## γ-GaSe, iron substitutional on selenium (site 2 of 2), site fraction 1/14
r2SCAN+rVV10 results
calculated maximum bandgap in the neighbourhood of the Fermi energy: 0.435 eV
calculated ε(lowest unoccupied) − ε(highest occupied): 0.435 eV
lab value: undoped GaSe (R3m): band gap = 2.1 eV (Photoluminescence)

## O$_5$SrV$_2$ (P2$_1$/m)
PBEsol+SOC results
calculated maximum bandgap in the neighbourhood of the Fermi energy: 2.403 eV
calculated ε(lowest unoccupied) − ε(highest occupied): 0.474 eV

## zircon-type BiO$_4$V, niobium substitutional on vanadium, site fraction 1/6
DFT (PBEsol) results
calculated maximum bandgap in the neighbourhood of the Fermi energy: 2.271 eV
calculated ε(lowest unoccupied) − ε(highest occupied): 2.271 eV

## AgCl$_2$Li (I$\bar{4}$2d), selenium substitutional on chlorine, site fraction 1/16
DFT (r2SCAN) results
calculated maximum bandgap in the neighbourhood of the Fermi energy: 2.159 eV
calculated ε(lowest unoccupied) − ε(highest occupied): 0.406 eV

## scheelite-type SrMoO4 (I41/a), Ti substituting for Mo, 1 in 4
DFT (r2SCAN) results
calculated maximum bandgap in the neighbourhood of the Fermi energy: 3.009 eV
calculated ε(lowest unoccupied) − ε(highest occupied): 0.658 eV

## tetragonal I$_6$Rb$_2$Te, neutral tellurium-site vacancy, 36-site supercell
DD-RSH-CAM results
remark: doubtful: the cell, or its vacuum, may be too small for this result
calculated maximum bandgap in the neighbourhood of the Fermi energy: 1.986 eV
calculated ε(lowest unoccupied) − ε(highest occupied): 1.986 eV
lab value: undoped I6Rb2Te (P4/mnc): optical gap = 1.46 eV (300 K, diffuse reflectance)

## CuOSeY (P4/nmm)
GW (G₀W₀@PBEsol) results
calculated maximum bandgap in the neighbourhood of the Fermi energy: 2.047 eV
calculated ε(lowest unoccupied) − ε(highest occupied): 2.047 eV
lab value: optical gap = 2.58 eV (tetragonal, powder, direct, diffuse reflection)

## HfO$_6$PtSr$_2$ (C2/m), neutral oxygen-site vacancy (5-fold site), 30-site supercell
hybrid DFT (HSE06) results
calculated maximum bandgap in the neighbourhood of the Fermi energy: 3.345 eV
calculated ε(lowest unoccupied) − ε(highest occupied): 3.345 eV

## CuGa$_5$Te$_8$ (C2)
PBEsol0 results
calculated maximum bandgap in the neighbourhood of the Fermi energy: 1.419 eV
calculated ε(lowest unoccupied) − ε(highest occupied): 1.419 eV

## BaSrMnO4 (I4mm), In substituting for Mn, 1 in 4
SCAN+rVV10 results
calculated maximum bandgap in the neighbourhood of the Fermi energy: 1.502 eV
calculated ε(lowest unoccupied) − ε(highest occupied): 0.000 eV

## In3PAs2 (Pm), Ga substituting for In (site 4 of 6), 1 in 12
hybrid DFT (HSE06) results
calculated maximum bandgap in the neighbourhood of the Fermi energy: 0.686 eV
calculated ε(lowest unoccupied) − ε(highest occupied): 0.686 eV
lab value: undoped In3PAs2 (alloy, F-43m): band gap = 0.7 eV (0 K, transmission edge and photoluminescence)

## Al$_2$ClITe$_2$ (Cm), titanium substitutional on aluminum (next to 1 Cl), site fraction 1/12
HSE06+D3(BJ) results
calculated maximum bandgap in the neighbourhood of the Fermi energy: 2.478 eV
calculated ε(lowest unoccupied) − ε(highest occupied): 2.478 eV
total magnetization of the cell: 1 μ_B
maximum site-projected spin moment: 0.922 μ_B

## ScGe2TaO8 (I-4m2), Cl substituting for O (site 1 of 2), 1 in 32
DFT (r2SCAN) results
calculated maximum bandgap in the neighbourhood of the Fermi energy: 2.090 eV
calculated ε(lowest unoccupied) − ε(highest occupied): 1.039 eV

## Cl$_4$F$_2$PdRb$_2$ (C2/m)
HSE12 results
calculated maximum bandgap in the neighbourhood of the Fermi energy: 3.064 eV
calculated ε(lowest unoccupied) − ε(highest occupied): 3.064 eV

## As$_3$S$_6$Sc (P2$_1$/m)
HSE06+D3(BJ) results
calculated maximum bandgap in the neighbourhood of the Fermi energy: 1.268 eV
calculated ε(lowest unoccupied) − ε(highest occupied): 1.268 eV

## FeO$_5$Ti$_2$ (Cmcm)
DFT (r2SCAN) results
calculated maximum bandgap in the neighbourhood of the Fermi energy: 1.259 eV
calculated ε(lowest unoccupied) − ε(highest occupied): 0.388 eV

## Cu$_2$GeS$_4$Sr (P3$_2$21), neutral antisite sulfur on the copper sublattice, 24-site supercell
hybrid DFT (HSE06) results
calculated maximum bandgap in the neighbourhood of the Fermi energy: 2.104 eV
calculated ε(lowest unoccupied) − ε(highest occupied): 0.000 eV
lab value: undoped Cu2GeS4Sr (trigonal): band gap = 2.8 eV

## HfGeO4 (I41/a), Li substituting for Ge, 1 in 8
r2SCAN+rVV10 results
calculated maximum bandgap in the neighbourhood of the Fermi energy: 4.122 eV
calculated ε(lowest unoccupied) − ε(highest occupied): 0.000 eV

## SnGeSeTe (Pm), neutral Se-on-Te antisite, 32-atom cell
HISS results
calculated maximum bandgap in the neighbourhood of the Fermi energy: 0.231 eV
calculated ε(lowest unoccupied) − ε(highest occupied): 0.231 eV

## I$_2$Se$_2$Zr, hafnium substitutional on zirconium in a sheet, 16.7% Hf doping
HSE12s results
calculated maximum bandgap in the neighbourhood of the Fermi energy: 2.149 eV
calculated ε(lowest unoccupied) − ε(highest occupied): 2.149 eV

## Ca$_3$MgO$_4$ (Pmmm)
PBE0 results
calculated maximum bandgap in the neighbourhood of the Fermi energy: 6.353 eV
calculated ε(lowest unoccupied) − ε(highest occupied): 6.353 eV

## Cu$_3$PS$_4$ (Pmn2$_1$), bismuth substitutional on phosphorus, site fraction 1/4
r2SCAN+SOC results
calculated maximum bandgap in the neighbourhood of the Fermi energy: 1.077 eV
calculated ε(lowest unoccupied) − ε(highest occupied): 0.031 eV

## HgTe$_6$Zn$_5$ (R3), bromine substitutional on tellurium (site 2 of 4), site fraction 1/12
PBEsol+D3 results
calculated maximum bandgap in the neighbourhood of the Fermi energy: 0.840 eV
calculated ε(lowest unoccupied) − ε(highest occupied): 0.000 eV

## HgZn2S2Te (P3m1), Se substituting for S (site 2 of 4), 6.25% Se
r2SCANh+SOC results
remark: doubtful: the cells may differ in a second way, such as a distortion that only some of them made, so their differences needn't come from the stated change
calculated maximum bandgap in the neighbourhood of the Fermi energy: 0.305 eV
calculated ε(lowest unoccupied) − ε(highest occupied): 0.305 eV

## Hf2TiN2O3 (Amm2)
PBE0 results
calculated maximum bandgap in the neighbourhood of the Fermi energy: 3.984 eV
calculated ε(lowest unoccupied) − ε(highest occupied): 3.984 eV

## CdS$_7$Zn$_6$ (R3m), mercury substitutional on zinc (site 2 of 6), site fraction 1/18
DFT-LDA results
calculated maximum bandgap in the neighbourhood of the Fermi energy: 1.462 eV
calculated ε(lowest unoccupied) − ε(highest occupied): 1.462 eV

## SnSi7Ge8 (Amm2)
CAM-B3LYP results
calculated maximum bandgap in the neighbourhood of the Fermi energy: 3.622 eV
calculated ε(lowest unoccupied) − ε(highest occupied): 3.622 eV

## hexagonal Gd$_2$O$_3$
EV93 results
calculated maximum bandgap in the neighbourhood of the Fermi energy: 3.373 eV
calculated ε(lowest unoccupied) − ε(highest occupied): 3.373 eV
lab value: Gd2O3 (bixbyite, Ia-3): band gap = 5.3 eV

## Cd$_2$O$_6$WZn (P2$_1$/c), mercury substitutional on zinc, site fraction 1/4
DFT (PBEsol) results
calculated maximum bandgap in the neighbourhood of the Fermi energy: 1.649 eV
calculated ε(lowest unoccupied) − ε(highest occupied): 1.649 eV

## Hg$_3$S$_4$Se$_2$Zn$_3$ (Cm), neutral antisite mercury on the selenium sublattice (next to 1 Hg and 3 Zn), 36-site supercell
HISS+SOC results
calculated maximum bandgap in the neighbourhood of the Fermi energy: 1.012 eV
calculated ε(lowest unoccupied) − ε(highest occupied): 1.012 eV

## AlAs$_2$Ga (P3m1), neutral gallium-site vacancy (site 1 of 3), 48-site supercell
hybrid DFT (HSE06) results
remark: doubtful: the moment doesn't fit the electron count, so bands are partly filled on this k-mesh
calculated maximum bandgap in the neighbourhood of the Fermi energy: 0.902 eV
calculated ε(lowest unoccupied) − ε(highest occupied): 0.000 eV
total magnetization of the cell: 1.5 μ_B
maximum site-projected spin moment: 0.299 μ_B

## Ca2BiSbO6 (R-3), S substituting for O, 16.7% S
HISS results
calculated maximum bandgap in the neighbourhood of the Fermi energy: 3.843 eV
calculated ε(lowest unoccupied) − ε(highest occupied): 3.843 eV